First-principles data

Crystal & Symmetry & System & Theory & Result & experimental value \\
\hline
InAlAsSb & P3m1 & - & PBE & lattice parameter a 4.381 angstrom; cell length c 7.185 angstrom; theoretical density 4.707 g/cm³; average nearest-neighbor distance 2.591 angstrom & - \\
KF & Fm-3m & - & LDA & V/N 17.1 A^3/atom & volume = 19.11 Å³/atom (diffraction) \\
ZrC2 & I41/amd & - & PBE & formation energy 1.56 eV atom⁻¹ & - \\
Mn$_2$NiGaN & P4/mmm & - & vdW-DF-cx & formation energy -0.36 eV atom⁻¹ & - \\
WSeTe & - & free-standing 2D crystal, +1.2% biaxial strain in its plane & PBE & ionisation energy 4.80 eV & - \\
Ag$_2$CuSn & P2$_1$/m & +3% biaxial strain in the (100) plane & LDA & largest Ag–ligand distance in the first coordination shell 3.303 angstrom; out-of-plane strain normal to (100) -3.700 % & - \\
HfTa$_3$Si$_4$ & Pm & - & PBEsol & theoretical density 11.23 g/cm³; average nearest-neighbor distance 2.509 angstrom; lattice parameter a 5.019 angstrom; lattice parameter b 3.783 angstrom; cell length c 6.492 angstrom; lattice angle β of the conventional cell 90.54 ° & - \\
Bi$_2$FeAlO$_6$ & R3 & +3.38% shear strain between [0001] and [11-20] & PBEsol & net spin moment 0.50 μ_B/atom & - \\